Computed values

Compound & Symmetry & System & Method & Remark & Theoretical electronic band gap [eV] & measured \\
\hline
TlCs₄F₅ & I4, no. 79 & - & HSE06 hybrid DFT & - & 5.89 & - \\
TiNH & F-43m & +1.5% shear strain between [001] and [110] & HSE03 & - & 1.07 & - \\
Zr4Rh4Bi3Sb & P-43m & - & HSE06 hybrid DFT & - & 1.39 & - \\
Bi₂RbNaO₄ & C2, no. 5 & - & r2SCAN+D3(BJ)-ATM & - & 2.47 & - \\
Sr₄O₂SBr₂ & C2/m, no. 12 & - & evGW0@r2SCAN & - & 4.06 & - \\
VHf₃C₂N₂ & P4mm, no. 99 & - & r2SCAN+SOC & - & 0.00 & - \\
Hf₃Si & Pm3̄m, no. 221 & at the lattice parameters of Ti₃Si & HSEsol & - & 0.00 & - \\
Ge₆SiC & R3m, no. 160 & under uniaxial strain of +1% in the [0001] direction, other dimensions fixed & HISS & - & 0.00 & - \\
Ag₂GeS₂Te & Cmc2₁, no. 36 & shear strain of +4.5% between the [010] and [001] directions & SCAN & - & 0.66 & - \\
AlAuS₂ & R3̄m, no. 166 & - & GW (G0W0 from HSE06) & - & 2.62 & - \\
Cu₄KS₃ & P4/mmm, no. 123 & - & r2SCAN meta-GGA & - & 0.00 & band gap = 0 eV (metallic, no gap) \\
V₃NbIr₄ & I4/mmm, no. 139 & - & optPBE-vdW & - & 0.00 & - \\
molybdenum pentafluoride (MoF₅) & C2/c, no. 15 & - & HISS & - & 3.14 & - \\
Ac₂MgO₄ & I4/mmm, no. 139 & - & DD-RSH-CAM & - & 5.06 & - \\
HgSn₂Pb₂S₅ & Cm, no. 8 & +1.5% equibiaxial strain in (010), other strain components zero & WC & - & 0.62 & - \\
SrIn2I4 & C2/m & -2.4% biaxial strain in the (010) plane & HSE06 hybrid DFT & - & 2.67 & - \\
Al₃Rh₂Mn & P4/mmm, no. 123 & - & SOGGA & - & 0.00 & - \\
ZnMgO₂ & P6̄m2, no. 187 & +1.6% axial strain in the [11̄00] direction & GLLB-SC & - & 3.02 & Mg0.5Zn0.5O (alloy): band gap = 4.5 eV (film, metastable solid solution) \\
Rh₄YP₃ & P4/mmm, no. 123 & - & r2SCAN+SOC & - & 0.00 & - \\
Pd₂ZrO₆ & P3̄1m, no. 162 & -0.5% axial strain in the [11̄00] direction & HSE06 hybrid DFT & doubtful: the k-points may have missed a band edge, or a crossing of bands & 2.75 & - \\
InGeCrF6 & P3 & on the lattice of InSnCrF6 & rVV10 & - & 1.99 & - \\
CuAg₃Cl₄ & I4̄2m, no. 121 & biaxially strained by +2.4% in the (100) plane & DD-r2SCANH & - & 3.08 & - \\
W₂Ta₂CN₃ & P3m1, no. 156 & - & HSE06 hybrid DFT & - & 0.00 & - \\
MgLiNaSe₂ & P3m1, no. 156 & - & MS1 & - & 3.01 & - \\